Compound	Space group	Case	Method	Remark	Calculated band gap [eV]	experiment
rock salt CdTe	#225	-	DFT-PBEsol	-	0.0	CdTe (phase not stated): band gap = 1.44 eV (298 K, one of two phases listed, phase not identified)
ZnPbHg2S2Te2	#156	2:2 superlattice	PBE+D3	-	0.0	-
VPO3	-	2D form, 2L, θ = 0°, O aligned over a deeper O atom	hybrid DFT (HSE06)	doubtful: the cells may be in different spin or electronic states, so their differences needn't come from the stated change	3.0	-
K2PtC2	#164	-	DFT-PBEsol	-	0.9	-
LaYO3	#156	1:1 superlattice	PBE0@PBE	-	6.7	-
Li2Ag3Au3	#187	1:1 superlattice	PW91	-	0.0	-
Hf2SiGeO8	#65	1:1 superlattice	PBE0@PBE	-	4.2	-
CsCaYTe3	#63	-	r2SCANh	-	2.4	-
GeSb2Te4	-	sheet	hybrid DFT (HSE06)	-	0.7	-
B1 PbSe	-	-	DFT-PBE	-	0.4	band gap = 0.27 eV (powder, diffuse reflectance)
GaSb-I	-	-	DFT (LDA)	doubtful: the gap is so narrow that the bands may be crossed or inverted	0.1	band gap = 0.67 eV (zincblende, 300 K)
Tl2O	-	2D form	PBE+D3(BJ)	-	0.9	-
PtSSe	-	2D form, 2L, θ = 180°, Se atop Se	HSEsol	-	1.3	-
GaSe	-	2D form, bilayer, 180° twist, Se above a hollow site	LDA (VWN)	-	1.3	-
Al2AsP	#115	1:1 superlattice	hybrid DFT (HSE06)	-	2.0	-
Y6AlGaC2	Fm-3m	1 + 1 superlattice	DFT (r2SCAN)	-	0.0	-
In2GaP2As	Imm2	-	DFT-PBE	-	0.3	-
Cd3HgS2Te2	P3m1	-	PBEsol0	-	0.9	-
WSeTe	-	2D form, bilayer, one layer rotated by 180°, Te directly above W	DFT (r2SCAN)	-	0.9	-
Sn2SiGeC4	#115	2:2 superlattice	HSE06@PBE	-	2.0	-
TaSnSe4	#10	-	DFT (LDA)	-	0.0	-
InSe	-	2D form, bilayer, 180° twist, Se above a hollow site	HSE06@PBE	-	1.6	-
SnP	#164	-	DFT-PBE	-	0.0	-
In3GaTe2SeS	P3m1	2 + 2 superlattice	r2SCAN+D3(BJ)	-	0.5	-